CuIn2SbSe2 (I-4m2) / SOGGA / elastic constant C44 25.49 GPa / Poisson's ratio (Hill average) 0.347 / longitudinal speed of sound in a polycrystal 3.720 km/s / transverse speed of sound in a polycrystal 1.799 km/s / elastic Debye temperature 200.5 K
TiMnGa (I4mm, No. 107) / PET-OMat-S (machine-learned potential) / elastic constant C44 80.87 GPa / Poisson's ratio (Hill average) 0.293 / longitudinal speed of sound in a polycrystal 5.985 km/s / transverse speed of sound in a polycrystal 3.239 km/s / elastic Debye temperature 448.3 K
BaAuCu (P-6m2, No. 187) / PET-OMat-S (machine-learned potential) / elastic constant C44 20.83 GPa / Poisson's ratio (Hill average) 0.316 / longitudinal speed of sound in a polycrystal 2.922 km/s / transverse speed of sound in a polycrystal 1.516 km/s / elastic Debye temperature 167.9 K
Cs2SCl4Br2 (I4/mmm) / PET-OMat-S+D3(BJ) (machine-learned potential) / elastic constant C44 10.29 GPa / Poisson's ratio (Hill average) 0.268 / longitudinal speed of sound in a polycrystal 2.583 km/s / transverse speed of sound in a polycrystal 1.454 km/s / elastic Debye temperature 153.1 K
Cu2HgSnTe4 (I-42m, No. 121) / PET-OMAD-S (machine-learned potential) / elastic constant C44 23.70 GPa / Poisson's ratio (Hill average) 0.346 / longitudinal speed of sound in a polycrystal 3.248 km/s / transverse speed of sound in a polycrystal 1.577 km/s / elastic Debye temperature 170.5 K
TaSnSe2 (P-6m2) / PET-MAD-S 1.6 (machine-learned potential) / elastic constant C44 7.00 GPa / Poisson's ratio (Hill average) 0.323
TaW2NbP4 (P-6m2, No. 187) / PET-OMat-S (machine-learned potential) / elastic constant C44 184.4 GPa / Poisson's ratio (Hill average) 0.234 / longitudinal speed of sound in a polycrystal 6.085 km/s / transverse speed of sound in a polycrystal 3.588 km/s / elastic Debye temperature 477.3 K
chalcopyrite silver gallium selenide / PET-OMAD-S (machine-learned potential) / elastic constant C44 15.99 GPa / highest zone-centre vibration of the computed cell 233.8 cm⁻¹ / Poisson's ratio (Hill average) 0.378 / longitudinal speed of sound in a polycrystal 3.664 km/s / transverse speed of sound in a polycrystal 1.625 km/s / elastic Debye temperature 188.5 K; vs experiment: C44 = 21.2 GPa (inelastic neutron scattering), Debye temperature = 156 K (chalcopyrite)
Bi6O8S (R-3, No. 148) / SevenNet-0 (machine-learned potential) / elastic constant C44 12.91 GPa / Poisson's ratio (Hill average) 0.168 / longitudinal speed of sound in a polycrystal 2.214 km/s / transverse speed of sound in a polycrystal 1.399 km/s / elastic Debye temperature 172.1 K
CaRu2BGe2 (P4/mmm, No. 123) / PET-OMAD-S (machine-learned potential) / elastic constant C44 56.22 GPa / Poisson's ratio (Hill average) 0.237 / longitudinal speed of sound in a polycrystal 6.033 km/s / transverse speed of sound in a polycrystal 3.542 km/s / elastic Debye temperature 468.9 K
NaMgBN2 (I-4m2, No. 119) / PET-OMAD-S (machine-learned potential) / elastic constant C44 9.54 GPa / Poisson's ratio (Hill average) 0.389
CmNi2 (Fd-3m, No. 227) / r2SCAN (remark: not the ground state) / elastic constant C44 54.63 GPa / largest spin moment on one atom 6.724 μB / Poisson's ratio (Hill average) 0.338 / longitudinal speed of sound in a polycrystal 3.796 km/s / transverse speed of sound in a polycrystal 1.878 km/s / elastic Debye temperature 253.2 K